Computed values

Crystal & Space group & Case & Theory & Remark & V/N [Å3/atom] & experiment \\
\hline
InGaAlAs$_{3}$ & Cm & - & GFN1-xTB (tight binding) & - & 23.5 & - \\
MoGeO2 & R-3m & -2% uniaxial strain along [11-20] & HSE06 & - & 11.5 & - \\
K$_{2}$Ag$_{2}$ZrSe$_{4}$ & C2/m & - & LDA & - & 23.3 & - \\
lutetium orthoaluminate & Imma & - & r²SCAN & - & 9.9 & - \\
Sn4N & Cmmm & - & SCAN+rVV10 & - & 22.9 & - \\
GaLa4PS2 & #10 & - & LDA & - & 26.0 & - \\
Ag$_{2}$ZnGeTe$_{4}$ & I-42m & - & HSE06 & - & 30.9 & - \\
LaMnSbO$_{6}$ & P312 & - & HSE06 & - & 13.1 & - \\
Sr$_{2}$MgTeO$_{6}$ & C2/m & - & GGA-PBEsol & - & 12.4 & - \\
Mg$_{3}$GaO & Pm-3m & - & GGA-PBEsol & - & 15.3 & - \\
CaVO$_{2}$ & R-3m & - & GGA-PBEsol & not the ground state & 11.1 & - \\
paramontroseite vanadium(IV) oxide & Pnma & biaxially strained by -1% in the (001) plane & HISS & - & 10.6 & unstrained VO2 (Pnma): volume 11.21 Å³/atom (diffraction) \\